Calculated properties

Calculations on BaInO6SbSr [F-43m] with AFQMC on cohesion (against r2SCAN) yield an AFQMC correction to E_coh of 0.00 eV per atom.
With DFT-r2SCAN, we obtain for BaAu3Sb [Cmcm] a compression modulus of 69 GPa.
With DFT-HSE06, we obtain for Ca4Hf4O11 [Pm] a calculated smallest direct gap of 1.52 eV.
In experiments on AlP3O9 (phase not stated), the density is 2.78 g/cm³ (298 K). With r2SCAN+rVV10, we obtain for AlP3O9 [Cc] a crystallographic density D_x of 2.94 g cm⁻³, a formation energy ΔE_cp relative to the most competing phases of 10 meV/atom and a cohesive energy of the solid of 5.64 eV per atom.
With DFT-r2SCAN, we obtain for chalcopyrite ZnSiAs2 [I-42d] an energy of the decomposition reaction yielding solid As of 0.56 eV per As atom and a first-stage gravimetric arsenic release capacity of 61.6 %.
With AFQMC on cohesion (against r2SCAN+rVV10), we obtain for SnGeSe2 [Pmc21] an AFQMC correction to E_coh of -0.07 eV per atom.
With DFT-r2SCAN, we obtain for Mg3MnTe4 [Pmn21] an enthalpy of formation of -0.94 eV per atom.
Calculations on the Al2P4Sr3(100) surface [C2/c] with DFT-r2SCAN yield a γ_surf of 0.69 J m-2.
Calculations on the GaNaSe2(110) surface [I4/mcm] with r2SCAN+rVV10 yield a valence band maximum below the vacuum level of 4.25 eV.
With r2SCAN+rVV10, we obtain for B2BeC2 [Pmmn] a magnetic moment of 0.00 Bohr magnetons per atom.
As measured, BP (F-43m) has a volume of 11.77 Å³/atom (diffraction). With DFT-r2SCAN, we obtain for boron monophosphide [Fm-3m] a V/N of 10.1 Å3/atom.
Experimentally, F4K2Mg (I4/mmm) has a density of 2.88 g/cm³ (pycnometry). With DFT-r2SCAN, we obtain for K2NiF4-type F4K2Mg a crystallographic density D_x of 2.88 g cm⁻³, a formation energy ΔE_cp relative to the most competing phases of -2 meV/atom and a cohesive energy of the solid of 4.39 eV per atom.